First-principles data

Task: estimate the r2SCAN+U result for trigonal Li3Mn2In3O8 [P3m1, trigonal].
Answer: highest magnetic moment on any atom 3.96 μ_B, saturation magnetization 0.00 T and magnetic energy difference ΔE = E_other − EFM (lowest-energy other order) -177 meV per magnetic atom

Q: What does DFT-r2SCAN give for CrTaO2(OH)4 [P1]?
A: The highest magnetic moment on any atom is 2.37 μ_B, the saturation magnetization is 0.00 T and the magnetic energy difference ΔE = E_other − EFM (lowest-energy other order) is -3 meV per magnetic atom.

Task: estimate the r2SCAN+U result for orthorhombic manganese orthostannate [Cmmm, orthorhombic].
Answer: highest magnetic moment on any atom 4.31 μ_B, saturation magnetization 0.00 T and magnetic energy difference ΔE = E_other − EFM (lowest-energy other order) -42 meV per magnetic atom
Experiment gives Mn2SnO4 (spinel, Fd-3m) a saturation moment per atom of 0.0543 μB (magnetisation).

Task: estimate the r2SCAN+U result for monoclinic Li3CuFe2O6 [C2/m, monoclinic].
Answer: highest magnetic moment on any atom 3.99 μ_B, saturation magnetization 0.00 T and magnetic energy difference ΔE = E_other − EFM (lowest-energy other order) -7 meV per magnetic atom

Task: estimate the r2SCAN+U result for monoclinic AgTiF6 [P2_1/c, monoclinic].
Answer: highest magnetic moment on any atom 0.47 μ_B, saturation magnetization 0.00 T and magnetic energy difference ΔE = E_other − EFM (lowest-energy other order) -64 meV per magnetic atom

Task: estimate the r2SCAN+rVV10 result for trigonal V2WO6 [P-31m, trigonal].
Answer: highest magnetic moment on any atom 1.38 μ_B, saturation magnetization 0.52 T, absolute spin polarisation at the Fermi level 100 % and magnetic energy difference ΔE = E_other − EFM (lowest-energy other order) 5.9 meV per magnetic atom
Experimentally, V2WO6 (P42/mnm) has an ordered moment of 0.9 μB (for V, neutron powder diffraction).

Task: estimate the DFT-r2SCAN result for orthorhombic EuSc2ThO6 [Pmc2_1, orthorhombic] (remark: the magnetic order is undecided).
Answer: highest magnetic moment on any atom 6.67 μ_B, saturation magnetization 0.62 T and magnetic energy difference ΔE = E_other − EFM (lowest-energy other order) 0.0 meV per magnetic atom

Task: estimate the r2SCAN+U result for triclinic Cs6FeMo2O10 [P1, triclinic].
Answer: highest magnetic moment on any atom 3.09 μ_B, saturation magnetization 0.00 T and magnetic energy difference ΔE = E_other − EFM (lowest-energy other order) -160 meV per magnetic atom